| formula | symmetry | case | method | remark | result | measured |
|---|---|---|---|---|---|---|
| RuGe | Pm-3m | +2.4% uniaxial strain along [001], other dimensions held | DFT-PBE | - | theoretical electronic band gap 0.00 eV | unstrained RuGe (B20 cubic, P213): band gap 0.15 eV (ceramic, electrical resistivity) |
| YIn2GaO6 | R3 | - | DFT-r2SCAN | - | mh* (harmonic average over directions) 1.871 m₀ | - |
| Hf5C2N3 | R-3m | - | DFT-r2SCAN | - | heat of formation -1.65 eV per atom | - |
| HfMoN2 | P-6m2 | (0001) biaxial strain, ε = +1% | DFT-PBE | - | near-Fermi-level density of states (DOS, window half-width ≈ 0.2 eV) 0.648 states/eV per atom; strain energy per atom 3.068 meV per atom; average in-plane stress (tensile positive) 4.744 GPa | - |
| MnSbSe2I | C2/m | spins alternating (001) planes | DFT (LDA) | - | mean atomic volume 24.5 Å^3/atom | MnSbSe2I (C2/m): volume 27.15 Å³/atom (153 K, diffraction) |
| Au2P3 | C2/m | uniaxial [010] strain of -0.8% | DFT-PBEsol | - | maximum first-shell Au–neighbour separation r_max 2.345 Å; mean lateral strain ε_lat 0.339 % | - |
| VTaC2 | R-3m | +2.25% uniaxial strain along [0001] | DFT-PBEsol | - | mean atomic volume 10.1 Å^3/atom | - |
| Ni2Co21B6 | Fm-3m | - | MACE-MPA-0 (machine-learned potential) | - | vL (polycrystal) 6.561 km/s; transverse wave speed cT in a polycrystalline solid 3.416 km/s; θD from elastic constants 532.0 K | - |
| Ti8Al4CN3 | P2/m | (001) biaxial strain, ε = +3% | DFT-PBE | doubtful: the average over energy may be far from the value at the Fermi level itself, and can even change the other way | near-Fermi-level density of states (DOS, window half-width ≈ 0.4 eV) 0.459 states/eV per atom | - |
| Zn3SeTe2 | P3m1 | - | PBE+D3(BJ) | - | elastic tensor component C13 31.16 GPa; elastic tensor component C33 96.37 GPa; elastic tensor component C44 20.73 GPa | - |
| CuFeV4O12 | P-1 | - | DFT (LDA) | - | lattice constant a 5.027 Å; lattice parameter b 6.644 Å; unit-cell parameter c 7.011 Å; density ρ 3.989 g cm⁻³; average nearest-neighbour interatomic distance 1.720 Å; shortest center-to-vertex distance in the O coordination polyhedron 1.639 Å | - |
| fcc Fe | Fm-3m | - | DFT-PBE | not the ground state | K0 210 GPa | bulk modulus 127 GPa (fcc, zero-pressure value from linear pressure fit, synchrotron X-ray diffraction) |